ordered LiSr₀.₅Ca₀.₅MgSiN₃ (C2, #5)
functional: HSE06
calculated E_gap: 4.23 eV

Mo₃Ti₂Se₇Te₃ (P3m1, #156)
functional: r2SCAN+rVV10
calculated E_gap: 0.00 eV

Lu₆O₃N₂ (C2/m, #12), +1.5% biaxial strain in the (100) plane, other dimensions held
functional: HSE12
calculated E_gap: 0.00 eV

ordered Sc₀.₆₂₅Ga₀.₃₇₅N (C222, #21)
functional: DSH
calculated E_gap: 2.39 eV

ordered Cd₀.₅Hg₀.₅S₀.₂₅Te₀.₇₅ (P3m1, #156), -0.5% biaxial strain in the (0001) plane
functional: PBEsol
calculated E_gap: 0.00 eV

Y₂MnIr₄As₃ (P4̄m2, #115)
functional: MGGAC
remark: not the ground state
calculated E_gap: 0.00 eV

Sr₂LaMn₂O₇ (I4mm, #107), spins ferromagnetic
functional: rSCAN
calculated E_gap: 0.00 eV

Ag3GeF7 (R3m), -1.5% uniaxial strain along [11-20]
functional: evGW@r2SCAN
calculated E_gap: 4.27 eV

ZnPb₄S₃Se₂ (I4/mmm, #139)
functional: MS-PBEl
calculated E_gap: 1.07 eV

MoNi₅ (P6̄2m, #189), at 20 GPa
functional: r²SCAN
calculated E_gap: 0.00 eV

Cd₂HgC₃N₆ (C2/m, #12)
functional: HSE06
calculated E_gap: 2.48 eV

NaH (Fm-3m)
functional: HSE06
calculated E_gap: 4.87 eV

KYO₂ (P6₃/mmc, #194), at 10 GPa
functional: LDA
calculated E_gap: 4.06 eV

LaLu₂TaO₇ (Cmcm, #63)
functional: HSE06
calculated E_gap: 5.12 eV

ordered Sn₂BTe₀.₅Se₀.₅ (P6̄m2, #187), on the lattice of Sn4C2TeSe
functional: HSE12
calculated E_gap: 0.00 eV

Cs₂KMoF₆ (Fm3̄m, #225)
functional: HSE06
calculated E_gap: 4.20 eV

Sb4S3 (R-3m), +2% biaxial strain in the (0001) plane
functional: r²SCAN
calculated E_gap: 0.00 eV

Rb₃FeH₆ (Fm3̄m, #225)
functional: BLYP
calculated E_gap: 0.00 eV

NaInS2 (R-3m)
functional: GW (G₀W₀@PBE)
calculated E_gap: 2.93 eV
experiment: band gap = 2.3 eV

cadmium metastannate (R32, #155), on the lattice of ZnSnO3
functional: PBEsol+D3(BJ)
calculated E_gap: 0.70 eV
experiment: unstrained CdSnO3 (Pnma): band gap = 3.0 eV (powder)

Si₂CN₄ (Aea2, #41)
functional: GLLB-SC
calculated E_gap: 7.22 eV

ordered In₀.₆₂₅Ga₀.₃₇₅Te₀.₅Se₀.₅ (P3m1, #156), -1.5% biaxial strain in the (0001) plane
functional: HSE06+D3
calculated E_gap: 0.90 eV

Bi3SbSe2Te4 (Pm), -1% biaxial strain in the (010) plane
functional: r2SCAN50
calculated E_gap: 2.08 eV

SmCo₃B₂ (P6/mmm, #191)
functional: PBEsol
calculated E_gap: 0.00 eV

antiperovskite Ca3SnO (Pm-3m)
functional: HSE06
calculated E_gap: 0.45 eV

gallia (Pnma, #62), on the lattice of Sc2O3
functional: HSE06
calculated E_gap: 2.64 eV
experiment: unstrained Ga2O3 (beta, monoclinic, C2/m): band gap = 4.6 eV (powder, 300 K, diffuse reflectance)

ZrTa₆C₇ (C2/m, #12), +2% biaxial strain in the (001) plane
functional: SCAN
calculated E_gap: 0.00 eV

Cu₅Sn (R32, #155)
functional: SCAN
calculated E_gap: 0.00 eV
experiment: Cu5Sn (phase not stated): band gap = 0 eV (metallic, no gap)

chalcopyrite MgSiP2 (I-42d)
functional: LDA
calculated E_gap: 1.20 eV
experiment: band gap = 2.34 eV (chalcopyrite, UV-vis-NIR transmittance)

AuScO₂ (R3̄m, #166)
functional: GW (G₀W₀@PBE)
calculated E_gap: 3.06 eV

Sr₄Mg₄SnPb₃ (Pm, #6)
functional: HLE17
calculated E_gap: 0.00 eV

PbSrTi₂O₆ (P4/mmm, #123), at 6 GPa
functional: mBJ
calculated E_gap: 2.59 eV
experiment: Pb0.5Sr0.5TiO3 (alloy): optical gap = 3.55 eV (film)